Simulation summary

MAX-phase CGaTa2, substitutional Pb impurity at the Ta site, 1 in 16 by DFT-r2SCAN → cell length a 3.125 Å, c lattice constant 13.77 Å, ⟨d⟩ from the doped site to its 3 NNs 2.665 Å, change in average atomic volume 2.806 %
BFe (#63), substitutional Zr impurity at the Fe site, 1 in 12 by DFT-PBEsol → cell length a 2.909 Å, cell parameter along the b axis 7.602 Å, c lattice constant 2.949 Å, ⟨d⟩ from the doped site to its 7 NNs 2.320 Å, change in average atomic volume 5.538 %
Sn2Te3 (R-3m), Se substituting for Te (3-fold site), 1 in 21 by r2SCAN+rVV10 → cell length a 4.241 Å, c lattice constant 30.18 Å, ⟨d⟩ from the doped site to its 3 NNs 2.770 Å, change in average atomic volume -0.764 %
Ba2O5W (#62), substitutional Sn impurity at the W site, 1 in 4 by DFT-r2SCAN → cell length a 7.479 Å, cell parameter along the b axis 5.752 Å, c lattice constant 11.57 Å, ⟨d⟩ from the doped site to its 6 NNs 2.060 Å, change in average atomic volume 1.421 %
BiLaNi (#216) by DFT-PBEsol → cell length a 6.627 Å, density 9.280 g/cc, mean nearest-neighbour (NN) spacing 2.869 Å, average distance from La to its 4 nearest neighbors 2.869 Å
Li2Sb (#159), substitutional Cu impurity at the Li site (13-fold site), 1 in 36 by DFT-r2SCAN → cell length a 7.903 Å, c lattice constant 6.540 Å, ⟨d⟩ from the doped site to its 13 NNs 3.029 Å, change in average atomic volume -0.844 %
F6FeNb (#225) by DFT-r2SCAN → cell length a 7.995 Å
CLaSi2V2 (#123), substitutional Pb impurity at the Si site, 1 in 8 by DFT-r2SCAN → cell length a 4.099 Å, c lattice constant 5.685 Å, ⟨d⟩ from the doped site to its 5 NNs 2.722 Å, change in average atomic volume 3.043 %
LaRh4Ge2 (P42/mnm) by DFT-r2SCAN → cell length a 7.793 Å, c lattice constant 3.873 Å, density 9.824 g/cc, mean nearest-neighbour (NN) spacing 2.593 Å, minimum atomic pair distance r_min 2.523 Å
AsSr (#71) by DFT-r2SCAN → cell length a 4.655 Å, cell parameter along the b axis 6.803 Å, c lattice constant 8.279 Å, density 4.118 g/cc, mean nearest-neighbour (NN) spacing 2.821 Å, minimum atomic pair distance r_min 2.491 Å
Ba2O3Zn (#15), substitutional Y impurity at the Ba site (site 1 of 2), 1 in 8 by DFT-r2SCAN → cell length a 5.866 Å, cell parameter along the b axis 11.28 Å, c lattice constant 12.40 Å, ⟨d⟩ from the doped site to its 6 NNs 2.444 Å, change in average atomic volume -1.971 %
AlCoPtTi (#119) by DFT-r2SCAN → cell length a 3.926 Å, c lattice constant 7.036 Å
Ba3Fe2O9Ru (#164), substitutional Os impurity at the Fe site, 1 in 4 by DFT-r2SCAN → cell length a 5.689 Å, c lattice constant 6.988 Å, ⟨d⟩ from the doped site to its 6 NNs 1.956 Å, change in average atomic volume 2.701 %
As4Cu2Mg2Sr3 (#164) by DFT-r2SCAN → cell length a 4.317 Å, c lattice constant 15.98 Å
ordered Mg0.375Cd0.125Zn0.5S (#156), substitutional Li impurity at the Mg site (site 1 of 3), 1 in 9 by DFT-r2SCAN → cell length a 3.902 Å, c lattice constant 25.83 Å, ⟨d⟩ from the doped site to its 4 NNs 2.408 Å, change in average atomic volume -0.555 %
Pt8Ti (#139) by DFT-r2SCAN → cell length a 8.350 Å, c lattice constant 3.912 Å, density 19.59 g/cc, mean nearest-neighbour (NN) spacing 2.726 Å, minimum atomic pair distance r_min 2.703 Å; vs expt.: a = 8.312, c = 3.897 Å (diffraction)